DFT results

Formula & Space group & Case & Functional & Remark & Volume [Å³/atom] & experiment \\
\hline
InScN$_{2}$ & #115 & +1% (001) biaxial strain & LDA & - & 14.6 & - \\
InSc$_{2}$N$_{3}$ & #139 & - & LDA & - & 11.4 & - \\
antiperovskite Sc3AlC & Pm-3m & - & r2SCAN & - & 18.3 & - \\
Al$_{3}$Mg$_{5}$ & #38 & - & PET-OMAD-S (machine-learned potential) & - & 19.7 & - \\
AlCu & #10 & - & LDA & - & 12.8 & AlCu (C2/m): volume = 14.03 Å³/atom (diffraction) \\
Cu & - & +0.8% (001) biaxial strain & PBE & - & 12.0 & unstrained Cu (Fm-3m): volume = 11.81 Å³/atom (diffraction) \\
SnNaAs & #186 & - & LDA & - & 25.8 & - \\
AlAs & - & external pressure of 1 GPa & PBEsol & - & 22.6 & AlAs (F-43m) at ambient pressure: volume = 22.67 Å³/atom (diffraction) \\
C & #166 & +2.4% (0001) biaxial strain & GFN1-xTB (tight binding) & - & 9.0 & unstrained C (Fd-3m): volume = 5.67 Å³/atom (303 K, diffraction) \\
face-centered tetragonal In & - & external pressure of 1 GPa & PET-OMAD-S (machine-learned potential) & doubtful: it relaxed to a cell whose proportions differ from the given one's by over 8% & 25.0 & In (I4/mmm) at ambient pressure: volume = 26.02 Å³/atom (diffraction) \\
rock-salt NaCl & Fm-3m & - & PBE & - & 23.1 & volume = 22.43 Å³/atom (298 K, diffraction) \\
tetragonal LaC2 & I4/mmm & +1% uniaxial strain along [110] & PBEsol & - & 16.6 & unstrained LaC2 (I4/mmm): volume = 16.95 Å³/atom (diffraction) \\